First-principles data

Q: What does MS1 give for Cd6SnO8 (space group Fm-3m)?
A: The theoretical band gap is 0.23 eV.

Q: What does r²SCAN+SOC give for MoPd2Au2 (space group P-3m1, trigonal)?
A: The theoretical band gap is 0.00 eV.

Q: What does HSE06 give for CdScSe2 (space group P4/mmm, tetragonal)?
A: The theoretical band gap is 0.00 eV.

Task: estimate the HSE06 result for K2Mg3GeP4 (space group C222).
Answer: theoretical band gap 1.58 eV

Task: estimate the LC-ωPBE result for MgHg5Se4Te2 (space group P3m1, trigonal) (ε_biax = -1% in the (0001) plane).
Answer: theoretical band gap 4.13 eV

Q: What does HSE06 give for ordered In0.5Al0.5P (space group P-4m2, tetragonal) (under biaxial strain of +1.5% in the (110) plane, other dimensions fixed)?
A: The theoretical band gap is 2.24 eV.
Experiment gives In0.5Al0.5P (alloy, F-43m) a smallest direct gap of 2.69 eV (film, 5 K).

Q: What does HSE06 give for Cs4Na4PoTe3 (space group I4mm, tetragonal)?
A: The theoretical band gap is 2.58 eV.

Q: What does HSE06 give for MoRuP (space group P-62m, hexagonal)?
A: The theoretical band gap is 0.00 eV.
In the lab, MoRuP (Pnma) shows a band gap of 0 eV (a metal, no gap).

Q: What does HSE06 give for BaInAs (space group P3m1, trigonal)?
A: The theoretical band gap is 0.86 eV.

Task: estimate the PBEsol result for HgZn4TeS4 (space group P1, triclinic).
Answer: theoretical band gap 1.14 eV

Q: What does PBEsol give for CaCuSb (space group P4/nmm)?
A: The theoretical band gap is 0.00 eV.

Task: estimate the r²SCAN+SOC result for Co2RuSi2 (space group I4/mmm, tetragonal) (under biaxial strain of +2% in the (001) plane, other dimensions fixed).
Answer: theoretical band gap 0.00 eV

Q: What does optB88-vdW give for Mo5Ru3 (space group Cmmm)?
A: The theoretical band gap is 0.00 eV.

Task: estimate the HSE06 result for ordered Zn0.5Hg0.5Se (space group Cm, monoclinic).
Answer: theoretical band gap 0.88 eV

Task: estimate the PBEsol+SOC result for Be5Ti (space group P6/mmm, hexagonal).
Answer: theoretical band gap 0.00 eV

Task: estimate the HSE06 result for Au3NbSeTe3 (space group R3m, rhombohedral).
Answer: theoretical band gap 1.54 eV

Task: estimate the r²SCAN result for ordered Sr1.5Ca0.5Zn (space group P4/mmm, tetragonal).
Answer: theoretical band gap 0.00 eV

Q: What does r²SCAN give for ordered Al0.5Ga0.5N (space group P4/nmm, tetragonal) (4/4 superlattice)?
A: The theoretical band gap is 2.09 eV.

Task: estimate the HSE06 result for Cd6TeS4Se (space group Cm).
Answer: theoretical band gap 1.87 eV

Task: estimate the r²SCAN result for Ca4AuGa (space group P4/mmm, tetragonal) (using the Sr4AuGa cell parameters).
Answer: theoretical band gap 0.00 eV

Q: What does HSE06 give for Mg3BiI3 (space group Pm, monoclinic)?
A: The theoretical band gap is 1.64 eV.

Q: What does PBEsol give for La2RuP (space group Amm2)?
A: The theoretical band gap is 0.00 eV.

Q: What does GW (G₀W₀@r²SCAN) give for Sn2HfSiO8 (space group Imm2, orthorhombic)?
A: The theoretical band gap is 4.20 eV.

Task: estimate the r²SCAN+SOC result for CsLaIn2Br6 (space group R3, rhombohedral).
Answer: theoretical band gap 2.88 eV

Q: What does HSE06 give for NaAgSe (space group Cmme, orthorhombic)?
A: The theoretical band gap is 2.85 eV.

Task: estimate the DD-r²SCANH result for Fr2NbOF5 (space group I4mm, tetragonal) (-4.5% strain along the [100] axis, no transverse cell relaxation).
Answer: theoretical band gap 8.99 eV

Q: What does HSE06 give for CaCo2SiGa (space group I4mm) (on the lattice of CaCo2SiSb)?
A: The theoretical band gap is 0.00 eV.

Task: estimate the WC result for SrMgAl3 (space group I-4m2, tetragonal).
Answer: theoretical band gap 0.00 eV

Task: estimate the DSH result for 2H-CuAlO2 (space group P63/mmc).
Answer: theoretical band gap 4.23 eV

Task: estimate the PBE0-1/3 result for CdHg2Zn3Se6 (space group Pmm2, orthorhombic).
Answer: theoretical band gap 2.40 eV

Task: estimate the HSE06 result for Cr3Si (space group Pm-3n) (-3.6% biaxial strain in the (110) plane, other dimensions held).
Answer: theoretical band gap 0.00 eV
In experiments on unstrained Cr3Si (A15, Pm-3n), the band gap is 0 eV (metallic, no gap).

Q: What does HSE06 give for Sc4AsSe3 (space group Cmmm, orthorhombic) (under biaxial strain of +3% in the (001) plane, other dimensions fixed)?
A: The theoretical band gap is 0.00 eV.